Calculated properties

* BaCd2S3 [Cmmm], at 2 GPa: RPBE (remark: doubtful: the gap is so narrow that the bands may be crossed or inverted) theoretical E_g^dir 0.774 eV
* Ca2Cu [Pnma], +3.6% uniaxial strain along [100]: PBEsol (remark: doubtful) ⟨ε_⊥⟩ -1.067 %
* Pb4C3Ge [Cm]: PBE mean first-shell distance ⟨R⟩ for the Pb site 2.952 angstrom
* GeSi3O8 [C2]: rigid-ion Morse (force field) mean atomic volume 14.5 Å3/atom
* β-quartz silica, +2% uniaxial strain along [0001]: non-SCC DFTB (tight binding) energy relative to the unstrained structure 1.610 meV/atom, longitudinal stress in uniaxial tension (+) or compression (−) 2.034 GPa
* AgFeC2O6 [R-3], -3% uniaxial strain along [0001]: PBE0 (remark: not the ground state) maximum atom-resolved spin moment 4.121 μB
* VW2Si6 [C2/m]: r²SCAN V-site bond length averaged over the 10 nearest neighbours 2.565 angstrom
* Sn3PbSi [R3m]: PBE E_form 0.19 eV/atom
* TaZrCN [P3m1]: PBEsol mean atomic volume 11.7 Å3/atom
* K2PdBr4 [P4/mmm]: r²SCAN theoretical VBM–CBM gap 1.40 eV; vs observed: optical gap = 1.82 eV (single crystal, 8 K, optical absorption)
* Au3Ag3Sn2 [Pmm2], at 5 GPa: PBEsol distance from tin to the furthest atom in its first coordination sphere 3.012 angstrom, volume change -4.183 %
* In2AlN2As [P3m1]: PBEsol E_form -0.13 eV/atom